Simulation summary

Experimentally, AlN (F-43m) has a = 4.38 Å (zincblende). Experimentally, AlN (P63mc) has a density of 3.23 g/cm³ (typical polycrystalline ceramic). DFT (PBEsol) predicts that zinc-blende aluminum nitride has a ρ_calc of 3.247 g/cc, a mean distance to the closest neighbouring atom of 1.895 Å, an a-axis lattice constant of 4.377 Å and an average of the 4 shortest interatomic distances from the N site of 1.895 Å. DFT (PBE) gives rhombohedral Zn2SeTe (R3m, rhombohedral) a V/N of 26.6 Å³/atom. HSE06@PBE gives tetragonal Hf3ZrS8 (P-4m2, tetragonal) a calculated lowest direct bandgap of 1.724 eV. Experimentally, BPO4 (P3121) at ambient pressure has a volume of 9.48 Å³/atom (diffraction). DFT (PBEsol) predicts that BPO4 (P21) (at 15 GPa) has a V/N of 9.0 Å³/atom. DFT (PBE) gives Sr2GeMnO6 (P-3m1) (on the lattice of Sr2PbMnO6) a magnetization M of 0.30 μ_B/atom. DFT (PBE) gives tetragonal Cd3SnTe4 (P4/mmm, tetragonal) an elastic modulus C33 of 91.39 GPa, an elastic modulus C44 of 18.55 GPa, a VRH Poisson's ratio of 0.297, a longitudinal wave speed cL in a polycrystal of 3.293 km/s, a polycrystalline transverse sound velocity of 1.771 km/s and a Debye temperature from elastic wave velocities of 190.1 K. DFT (PBEsol) predicts that tetragonal Al5P2As3 (I-4m2, tetragonal) (+2% uniaxial strain along [100]) has a minimum optical phonon frequency ω_min at the Γ point (imaginary modes negative) of 75.02 cm⁻¹, an average high-frequency dielectric constant of 9.091 and a n_avg (long-wavelength limit, mean over directions) of 3.015. DFT (PBE) predicts that trigonal Sn5SiGe6 (P31m, trigonal) (+2% biaxial strain in the (0001) plane) (remark: doubtful) has a strain energy of 7.782 meV atom⁻¹.